[HSE06] Al2O3 (Cmc21), (100) surface, 19.4 Å film: ionization potential (IP) = 9.79 eV
[HSE06] AlIn4P5 (I-4m2, No. 119), (1 0 0) surface plane, t_film = 6.1 Å: mean nearest-neighbor separation = 2.479 angstrom, separation of the film's two opposite outermost atomic planes = 4.595 angstrom, shortest interatomic distance d_min = 2.355 angstrom
[r2SCAN] Y4Au6SiGe (Fmm2): avg. distance from Si to its 3 NNs = 2.464 angstrom
[DD-r2SCANH] Bi2Au3K2Fr (R-3m, No. 166): theoretical energy band gap = 1.52 eV
[r2SCAN] Mg2Ga (P63/mmc): V/N = 20.3 Å^3/atom; vs experimental value: Mg2Ga (P-62c): volume 20.15 Å³/atom (diffraction)
[GAM] Ga4In4Mg (I4/mmm, No. 139), (0 0 1) surface plane, t_film = 9.4 Å (remark: doubtful: it includes the strain energy of another functional's geometry): γ_surf = 0.40 J/m2
[r2SCAN] GaNiTa (I4mm, No. 107), (1 1 0) surface plane, t_film = 12.1 Å: mean nearest-neighbor separation = 2.481 angstrom, separation of the film's two opposite outermost atomic planes = 10.51 angstrom, shortest interatomic distance d_min = 2.348 angstrom
[LDA] PbAt2 (P63mc), sheet, 2 layers: ionization potential (IP) = 6.09 eV
[HSE06] Al5NbTi2 (I4/mmm, No. 139), (1 0 0) surface plane, t_film = 9.8 Å: theoretical energy band gap = 0.00 eV
[HSE06+D3(BJ)] TaZrSe2Te2 (P-3m1, No. 164): DOS near EF (about ±0.4 eV) = 0.337 states/eV per atom, GH = 39.45 GPa, polycrystalline Young's modulus (Hill) = 92.73 GPa, single-crystal elastic constant C11 = 127.5 GPa, single-crystal elastic constant C12 = 23.46 GPa, single-crystal elastic constant C13 = 14.97 GPa
[MACE-MPA-0 (machine-learned potential)] GaZr3Se (Cmcm, No. 63) (remark: doubtful: it relaxed to a cell whose proportions differ from the given one's by over 8%): GH = 41.78 GPa, polycrystalline Young's modulus (Hill) = 110.9 GPa, maximum phonon frequency at Γ (simulation cell) = 284.9 cm⁻¹, νH = 0.327, vL (polycrystal) = 4.918 km s⁻¹, aggregate shear-wave velocity VS = 2.494 km s⁻¹
[HSE06] In2Y6C (Fm-3m, No. 225), P(C), site fraction 1/4: substitutional energy = -0.75 eV